First-principles data

## β-SnS in Cmcm, +0.8% uniaxial strain along [010]
HSEsol results
remark: doubtful: the k-points may have missed a band edge, or a crossing of bands
computed smallest direct gap: 1.113 eV
experiment: unstrained SnS (alpha-SnS, orthorhombic Pnma): smallest direct gap 1.39 eV (single crystal, 27 K, spectroscopic ellipsometry)

## Fr3HF2 in P-3m1
r2SCAN+SOC results
computed smallest direct gap: 3.376 eV

## Ba2Sr4N3H3 in C2/m, +0.5% isotropic strain within the (010) plane
HSE06 hybrid DFT results
computed smallest direct gap: 2.607 eV
strain-induced change in total energy: 0.250 meV per atom
mean in-plane stress σ∥ (positive = tensile): 0.386 GPa

## CaSnC2O6 in R-3, +3% isotropic strain within the (0001) plane
Hartree-Fock results
computed smallest direct gap: 11.83 eV